Within GGA-PBEsol, Ga₃P₂As(010) (#44) (thickness t = 17.5 Å) is found to have a calculated band gap of 0.79 eV.
Zr₄HfO₁₀(101) (#87) (thickness t = 8.5 Å) was studied in LDA, where its calculated band gap equals 3.84 eV.
cubic SnCs₂Br₆(111) (thickness t = 6.2 Å) was studied in RPBE, where its calculated band gap equals 1.87 eV.
AlNbHfC (#164) was studied in r²SCAN, where its calculated band gap equals 0.00 eV.
ZnMg₂O₃(100) (#12) (thickness t = 19.2 Å) was studied in GGA-PBE, where its calculated band gap equals 2.46 eV.
Within HSE, the (11-20) surface of Sc3C2F (P-3m1) (5.0 Å film) is found to have a calculated band gap of 0.91 eV.
Within PW91, CsCl-type RuSc(110) (thickness t = 4.5 Å) is found to have a calculated band gap of 0.00 eV.
Within GGA-PBEsol, CsI₃ (#62) is found to have a calculated band gap of 1.83 eV. In experiments on it, the band gap is 1.79 eV (single crystal).
AlCoNi(110) (#216) (thickness t = 3.9 Å) was studied in LDA, where its calculated band gap equals 0.00 eV.
Within r²SCAN+rVV10, Re₂YGeC (#63) is found to have a calculated band gap of 0.00 eV.
ZrGeO₄(100) (#119) (thickness t = 7.7 Å) was studied in GGA-PBEsol, where its calculated band gap equals 2.66 eV.
Within GGA-PBEsol, Sn3Ge2 (P4/mbm) is found to have a calculated band gap of 0.00 eV.